Computed values

When chalcopyrite CuBTe₂ is calculated with HSE06, the calculated band gap is 1.78 eV.
When Ni₂AgIn₃ (space group Cmmm, No. 65) is calculated with PBEsol, the calculated band gap is 0.00 eV.
When Sc₄Au₆CuPd (space group I4mm, No. 107) is calculated with HSEsol, the calculated band gap is 0.00 eV.
Measurements on SnSSe (alloy, P-3m1) find a band gap of 1.59 eV (nanostructure, diffuse reflectance). When SnSSe (space group I4₁md, No. 109) (+0.5% [110] uniaxial strain) is calculated with PBEsol, the calculated band gap is 0.50 eV.